crystal & symmetry & case & functional & remark & result & measured \\
\hline
VAg3 & #221 & (111) surface plane, 9.5 Å thick film & DFT-LDA & - & magnetic moment 0.86 Bohr magnetons per atom & - \\
ScGaN2 & R-3m & neutral Sc-on-Ga antisite, 28-atom cell, from the pure elements & PET-OMat-S (machine-learned potential) & - & E_f -3.71 eV & - \\
karrooite (MgTi2O5) & #63 & (001) surface plane, 15.0 Å thick film & revTPSS & - & valence band maximum below the vacuum level 6.03 eV & - \\
RuVF6Cl2 & #225 & ruthenium-site tantalum (Ta_Ru), on 1 of 4 sublattice sites & DFT (PBE) & doubtful: the cells may be in different spin or electronic states, so their differences needn't come from the stated change & ΔE_sub -8.30 eV & - \\
Sn2SiGe7C10 & #5 & - & r2SCAN meta-GGA & - & electron effective mass m* 0.33 mₑ & - \\
WGeSi & #63 & silicon-site arsenic (AsSi), on 1 of 12 sublattice sites & vdW-DF-cx & doubtful: it includes the strain energy of another functional's geometry & ΔE_sub 1.07 eV & - \\
MoWTe4 & - & two-dimensional crystal & revPBE & - & work function φ 4.30 eV & - \\
zinc-blende BP & #216 & (110) surface plane, 6.4 Å thick film & DFT (PBE) & - & valence band maximum below the vacuum level 5.75 eV & - \\
diamond-cubic Ge & - & (111) surface plane, 16.4 Å slab, dangling bonds saturated with H & PET-OMAD-S (machine-learned potential) & - & excess energy per unit surface area vs. the bulk and free H2 molecules 0.280 J m⁻² & - \\
Pt3Si2 & Cmcm & - & MACE-MPA-0 (machine-learned potential) & - & Θ_D (elastic) 287.4 K & - \\
Ti3InN4 & #221 & nitrogen-site oxygen (ON) (next to 6 Ti), on 1 of 16 sublattice sites & DFT (PBEsol) & - & a-axis length 4.347 Å; mean distance between the dopant and its 6 nearest neighbours 2.340 Å; change in average atomic volume 0.690 % & - \\
NbWSi4 & #65 & - & MACE-MPA-0 (machine-learned potential) & - & cell volume per atom 13.9 Å³ per atom & - \\
Al4GeSiS10 & #31 & neutral sulfur self-interstitial (S_i), 32-atom simulation cell, with respect to the elemental phases & MACE-MPA-0 (machine-learned potential) & - & E_f 0.55 eV & - \\
Nb2WMo2 & #12 & (110) surface plane, 8.5 Å thick film & DFT (PBEsol) & - & work function φ 4.25 eV & - \\
ZrSi3O8 & #65 & (100) surface plane, 9.1 Å thick film & rSCAN & - & E_vac − E_CBM 4.70 eV & - \\
Al3GaN4 & #221 & nitrogen-site selenium (SeN) (next to 6 Al), on 1 of 16 sublattice sites & SevenNet-l3i5+D3(BJ) (machine-learned potential) & - & ΔE_sub 5.99 eV & - \\
Cd2ZnS2Te & #1 & - & r2SCAN meta-GGA & - & cell volume per atom 26.3 Å³ per atom & - \\
fcc Sn & - & (111) surface plane, 5.6 Å thick film & PET-OMat-S (machine-learned potential) & - & E_surf 0.24 J m⁻² & Sn (I41/amd): mean surface energy = 0.685 J/m² (solid-vapour, at the melting point) \\
CaInAl2As & P3m1 & (11-20) surface, 6.6 Å film & DFT (PBE) & - & work function φ 3.74 eV & - \\
ZrTiN2 & #123 & (110) surface plane, 4.5 Å thick film & DFT (PBE) & - & electronic DOS in a window of about ±0.2 eV centered on the Fermi energy 0.574 states/eV per atom & - \\
IrNiSi2 & #31 & - & PET-OMat-S (machine-learned potential) & - & Hill-averaged shear modulus G_H 83.11 GPa; isotropic Young's modulus in the Voigt–Reuss–Hill (VRH) scheme 216.9 GPa; polycrystalline Poisson's ratio ν (Hill average) 0.305; isotropic aggregate V_P 5.611 km s⁻¹; transverse elastic wave velocity in the polycrystal 2.971 km s⁻¹; Θ_D (elastic) 414.8 K & - \\
ZrNbC2 & #166 & zirconium-site scandium (ScZr), 25% Sc doping & r2SCAN meta-GGA & - & a-axis length 3.231 Å; cell parameter along the c axis 15.94 Å; mean distance between the dopant and its 6 nearest neighbours 2.331 Å; change in average atomic volume -0.611 % & - \\
HgTe & F-43m & - & MACE-MPA-0 (machine-learned potential) & - & cell volume per atom 37.1 Å³ per atom & volume = 33.85 Å³/atom (diffraction) \\
α-GeS & - & two-dimensional crystal, 4L & optB88-vdW & - & valence band maximum below the vacuum level 4.93 eV & GeS (orthorhombic (GeS-type, Pnma)): ionisation energy = 5.7 eV (photoemission) \\
PtSiSe2TeS & #8 & two-dimensional crystal, 2L & PBE+D3(BJ) & - & average nearest-neighbor distance ⟨d_NN⟩ 2.435 Å; thickness t measured between outermost atomic centres 8.533 Å; mean layer spacing 5.613 Å & - \\
Cs2PtIBr3 & #38 & iodine-site selenium (SeI), on 1 of 4 sublattice sites & DFT (PBEsol) & - & ΔE_sub 1.61 eV & - \\
wurtzite AlN & - & (10-10) surface plane, 8.1 Å thick film & DFT-LDA & - & E_vac − E_CBM 3.26 eV & AlN (wurtzite, P63mc): electron affinity = 1.9 eV (298 K) \\
TeMoO6 & #99 & - & HSE06@PBE & - & theoretical band gap 1.71 eV & - \\
Ta2O5 & #59 & (010) surface plane, 6.6 Å thick film & revPBE & - & valence band maximum below the vacuum level 5.20 eV & - \\
HgPbSTe & #160 & (11-20) surface plane, 7.2 Å thick film & DFT (PBEsol) & - & theoretical band gap 1.12 eV & - \\
zinc-blende GaAs & #216 & neutral arsenic self-interstitial (As_i), supercell of 32 atoms, under arsenic-rich conditions & PBE+D3(BJ) & doubtful: it includes the strain energy of another functional's geometry & E_f 3.36 eV & - \\
hexagonal MoP & - & (11-20) surface plane, 14.6 Å thick film & DFT (PBE) & - & electronic DOS in a window of about ±0.2 eV centered on the Fermi energy 0.725 states/eV per atom & - \\